tetragonal W-V compound WV4 (I4/m, no. 87) / GGA-PBEsol / V/N: 13.6 Å^3/atom
monoclinic ZrTiAs2Se2 (C2/c, no. 15) / r²SCAN / V/N: 19.4 Å^3/atom
icosahedral boron arsenide (B6As) / PET-MAD-S 1.6 (machine-learned potential) / V/N: 9.2 Å^3/atom
orthorhombic Sc4Te3Se (Cmmm, no. 65), Imma site ordering, fraction of unlike pairs = 42% / r²SCAN / V/N: 24.3 Å^3/atom
rhombohedral lanthanum indium aluminum oxide (LaInAl2O6) (R32, no. 155) / SCAN / V/N: 10.4 Å^3/atom
monoclinic C2H2Cl4 (P21/c, no. 14) / rVV10 / V/N: 16.9 Å^3/atom; vs measured: volume 18.25 Å³/atom (150 K, diffraction)
rhombohedral BeCd3S2Se2 (R3m, no. 160) / r²SCAN / V/N: 24.3 Å^3/atom
monoclinic palladium tin selenide (PdSnSe4) (C2/m, no. 12), input structure in space group C2/m / rev-vdW-DF2 / V/N: 24.1 Å^3/atom
TiAu4 (I4/m) / PET-MAD-S 1.6 (machine-learned potential) / V/N: 17.0 Å^3/atom
monoclinic Zr-Li compound Zr4Li (C2/m, no. 12) / PET-OMAD-S (machine-learned potential) / V/N: 20.6 Å^3/atom
monoclinic scandium aluminum nitride (Sc3AlN4) (P21/m, no. 11) / r²SCAN / V/N: 10.7 Å^3/atom
Ca2LaInS4 (Cmmm) / GGA-PBEsol / V/N: 25.1 Å^3/atom
hexagonal In2SeS (P-6m2, no. 187), +1% biaxial strain parallel to (0001) / SevenNet-l3i5+D3(BJ) (machine-learned potential) / V/N: 28.5 Å^3/atom
hexagonal palladium silicide, +1% biaxial strain parallel to (10-10) / GGA-PBEsol / V/N: 14.0 Å^3/atom; vs measured: unstrained Pd2Si (P-62m): volume 13.94 Å³/atom (diffraction)
orthorhombic Sc2S2Te (Immm, no. 71) / GGA-PBEsol / V/N: 24.1 Å^3/atom
rhombohedral PdGeF6 (R-3m, no. 166) / HSE / V/N: 16.3 Å^3/atom